formula & space group & case & theory & remark & result & lab value \\
\hline
Ag2SnSeTe2 & Cmc21 & - & mBEEF & - & volume 31.8 Å³/atom & - \\
IrCdRbBr5Cl & P1 & - & HSE06 & - & density 4.425 g/cm³; mean distance to the nearest neighbour 2.565 Å; lattice constant a 6.812 Å; lattice constant b 6.829 Å; lattice constant c 7.624 Å; mean distance from Cl to its 2 nearest neighbours 2.519 Å & - \\
Ag2In2SeS3 & C2 & +0.5% biaxial strain in the (001) plane & HSE06 & - & lattice constant a 12.99 Å; lattice constant b 5.975 Å; lattice constant c 5.971 Å; density 5.007 g/cm³; mean distance to the nearest neighbour 2.519 Å; shortest distance from S to its first shell of neighbours 2.483 Å & - \\
V2NbC2 & R-3m & - & PBEsol & without LO-TO splitting & highest zone-center phonon 642 cm-1 & - \\
ZnHgCa2Se4 & R3m & - & r²SCAN & - & density 4.529 g/cm³; mean distance to the nearest neighbour 2.647 Å; lattice constant a 4.360 Å; lattice constant c 44.23 Å; mean distance from the Se site to its first shell of neighbours 2.694 Å & - \\
AlLi2NaF6 & R-3 & - & r2SCAN+rVV10 & - & formation energy -3.47 eV/atom & - \\
SrCuIrGe2 & I-4m2 & - & PBEsol & - & volume 18.5 Å³/atom & - \\
GaCu2Mn & P4/mmm & - & PBEsol+DMFT & not the ground state & largest lasting moment of a d shell in the paramagnet 3.119 μB; largest instantaneous moment of a d shell 3.345 μB & - \\
CaZnP & C2/m & +1% uniaxial strain along [010] & PBEsol & - & energy relative to the unstrained cell 0.467 meV/atom; uniaxial stress, positive in tension 0.717 GPa & - \\
Fe2Co2Ni3Pt & Fmmm & - & r²SCAN & - & volume 11.7 Å³/atom & - \\
double perovskite MgBa2TeO6 & - & - & PET-OMAD-S (machine-learned potential) & - & shear modulus (Hill average) 76.99 GPa; Young's modulus (Hill average) 190.3 GPa; elastic constant C11 201.8 GPa; elastic constant C12 79.00 GPa; elastic constant C44 89.58 GPa; Poisson's ratio (Hill average) 0.236 & - \\
ZnCuAs & P6_3mc & - & r²SCAN & - & lattice constant a 4.145 Å; lattice constant c 7.151 Å; density 6.364 g/cm³; mean distance to the nearest neighbour 2.417 Å & - \\
In2B3P2Sb3 & Imm2 & - & AM05 & - & formation energy 0.26 eV/atom & - \\
CoCdOS & P4/nmm & - & r²SCAN & doubtful & formation energy -0.74 eV/atom & - \\
PRhF6 & R-3 & - & PBEsol & - & shear modulus (Hill average) 11.77 GPa; Young's modulus (Hill average) 29.97 GPa; elastic constant C11 35.17 GPa; elastic constant C12 8.07 GPa; elastic constant C13 18.68 GPa; elastic constant C33 43.42 GPa & - \\
Mo6PtGa & Pm-3 & - & PBEsol & without LO-TO splitting & highest zone-center phonon 276 cm-1 & - \\
Zn5S2Te3 & Imm2 & - & Stillinger-Weber (force field) & - & lowest optical phonon at the zone centre (negative if imaginary) 58.68 cm⁻¹ & - \\
L12 AgPt3 & Pm-3m & - & optB88-vdW & - & volume 16.2 Å³/atom & volume = 14.83 Å³/atom (diffraction) \\
Pd3Pt3GeSi2 & P-62m & - & r²SCAN & - & density of states within about 0.2 eV of the Fermi level 0.182 states/eV per atom & - \\
monoclinic WNiO4 & - & (010) plane strained biaxially by +1.5%, remaining dimensions unchanged & r2SCAN+rVV10 & not the ground state & magnetic moment 0.33 μB/atom & - \\
In3TeSeS & P3m1 & - & SevenNet-l3i5 (machine-learned potential) & doubtful: it relaxed to a cell whose proportions differ from the given one's by over 8% & shear modulus (Hill average) 14.46 GPa; Young's modulus (Hill average) 37.39 GPa; elastic constant C11 57.07 GPa; elastic constant C12 23.01 GPa; elastic constant C13 21.85 GPa; elastic constant C33 33.46 GPa & - \\
Ba3In2O6 & I4/mmm & +1.5% shear strain between [110] and [001] & HSE06 & - & computed band gap 2.14 eV & unstrained Ba3In2O6 (tetragonal, I4/mmm): band gap = 2.8 eV (powder) \\
Sb2S2Te & R3m & - & LDA & without LO-TO splitting & highest zone-center phonon 246 cm-1 & - \\
LiSnGaF6 & P312 & - & HSE06 & - & electron effective mass 0.63 m_e & - \\